intermetallic Ir7Ni in C2/m, #12, (100) biaxial strain, ε = +2.4%; DFT-PBEsol; maximum distance from Ir to its first-shell neighbors 2.761 angstrom; perpendicular strain ε⊥ along the (100) normal -1.329 %
lithium gallium aluminum oxide (Li2GaAlO4) in C222_1, #20; DFT-PBE; E_f -2.39 eV/atom
cesium cobalt nickel fluoride (Cs3Co2NiF9) in Cm, #8; PBE+U; volume per atom 17.3 Å³/atom
magnesium cadmium zinc selenide (MgCd2Zn5Se8) in P3m1, #156; SevenNet-0 (machine-learned potential); E_f -0.75 eV/atom
titanium sulfide (TiS) in P6_3/mmc, #194, ε_[0001] = -0.8%, uniaxial; DFT-PBEsol; lattice parameter along the a axis 3.217 angstrom; length of lattice vector c 6.364 angstrom; crystal density 4.653 g/cc; mean NN distance 2.446 angstrom; minimum distance from S to its nearest neighbors 2.446 angstrom; maximum distance from S to its first-shell neighbors 2.446 angstrom [lab value: unstrained TiS (P63/mmc): a = 3.299, c = 6.38 Å (diffraction), density = 4.46 g/cm³]
MgSiO3 in C2/m, +2.25% uniaxial strain along [010]; rigid-ion Morse (force field); volume per atom 10.2 Å³/atom [lab value: unstrained MgSiO3 (Pbca): volume = 10.41 Å³/atom (diffraction)]
alpha-cristobalite SiO2 in P4_12_12, #92; MACE-MPA-0 (machine-learned potential); volume per atom 15.5 Å³/atom [lab value: volume = 14.27 Å³/atom (diffraction)]
BC2P in P222_1, #17, ε_[100] = -1.2%, uniaxial; PBE+D3(BJ) (remark: doubtful: it includes the strain energy of another functional's geometry); total energy per atom referenced to zero strain 0.119 meV/atom
PbO, sheet, +1.5% biaxial strain in its plane; WC; lowest q = 0 optical phonon frequency ν_opt (minus sign if imaginary) 79.06 cm⁻¹
copper indium oxide (CuIn5O8) in F-43m, #216; MACE-MPA-0 (machine-learned potential); lowest q = 0 optical phonon frequency ν_opt (minus sign if imaginary) 58.03 cm⁻¹
wurtzite BeSe; rSCAN; theoretical Eg (direct) 4.613 eV [lab value: BeSe (zincblende, F-43m): smallest direct gap = 5.5 eV (direct gap at zone centre)]
MgSiTe3, two-dimensional crystal; PBEsol+SOC (remark: doubtful); work function φ 5.49 eV
intermetallic Pt3Cd4 in C2/m, #12; DFT-PBE; DOS at the Fermi level 0.416 states/eV per atom
Zr2Se3Te in Cm, #8, +1% biaxial strain in (100), no Poisson relaxation; PBE+D3(BJ); mean density of states in a window of roughly ±0.2 eV centred on EF 0.124 states/eV per atom; total energy per atom referenced to zero strain 1.616 meV/atom; mean in-plane stress (negative in compression) 1.071 GPa
indium telluride (InTe) in P6_3/mmc, #194, +1.6% strain along [11-20], no Poisson relaxation; HSE06@PBE; theoretical Eg 0.64 eV [lab value: InTe (P63/mmc): band gap = 2.1 eV (film, 1 layer, scanning tunnelling spectroscopy)]
strontium manganese rhenium oxide (Sr2MnReO6) in Fm-3m, #225; DFT-r2SCAN; net magnetic moment μ 0.56 μ_B/atom [lab value: Sr2MnReO6 (double perovskite, P21/c): saturation moment per atom = 0.28 μB (4.2 K, at 5 T)]